LDA run on BaS2 (barium disulfide) [Immm, No. 71] finished: calculated band-gap energy = 0.83 eV [measured: BaS2 (C2/c): band gap = 2.72 eV (nanostructure, diffuse reflectance)]
SCAN run on PdSe5 [P2/m, No. 10] (remark: doubtful: it includes the strain energy of another functional's geometry) finished: ΔEf = -0.11 eV/atom
HSE06+BSE run on CN [Pnnm, No. 58], biaxially strained by +1% in the (010) plane finished: n_BSE(589 nm) = 2.298 [measured: CN (Pbca): refractive index = 1.462 (film, at 670 nm, 100 K, two-laser interferometry)]
PBEsol run on anatase-type zirconium dioxide, biaxially strained by +2.4% in the (110) plane (remark: without LO-TO splitting) finished: highest Γ-point phonon frequency = 616 cm⁻¹ [measured: unstrained ZrO2 (monoclinic, P21/c): highest zone-centre phonon = 757 cm⁻¹ (highest Raman-active mode, Raman spectroscopy)]
PET-OMat-S (machine-learned potential) run on In4Al2P3As3 [P3m1], at 4 GPa (remark: without LO-TO splitting) finished: highest Γ-point phonon frequency = 452 cm⁻¹
r2SCAN run on Nb3IrNi2 [P4/mmm, No. 123], at the lattice parameters of Nb3IrPt2 (remark: without LO-TO splitting) finished: highest Γ-point phonon frequency = 177 cm⁻¹
HSE06 run on Ta4Nb4NiPd3 [I4mm, No. 107], pressurized to 1.5 GPa finished: calculated band-gap energy = 0.00 eV
PET-OMat-S (machine-learned potential) run on Hf3TiSn8 [P422, No. 89] finished: ΔEf = -0.18 eV/atom
HSE06 run on BaV2O6 (barium metavanadate) [Pbam, No. 55], at the lattice parameters of BaNb2O6 finished: nearest-neighbor distance averaged over all atoms = 1.846 Å, avg. NN distance at the V site (6 neighbors) = 2.006 Å
SevenNet-0+D3(BJ) (machine-learned potential) run on LiAlSn2O6 [R3] finished: average volume per atom = 10.7 Å³ per atom
PET-MAD-S 1.6 (machine-learned potential) run on ThSiSe [I4/mmm, No. 139] (remark: without LO-TO splitting) finished: highest Γ-point phonon frequency = 285 cm⁻¹
PET-MAD-S 1.6 (machine-learned potential) run on Cd5Cu [P4/mmm, No. 123] finished: ΔEf = 0.03 eV/atom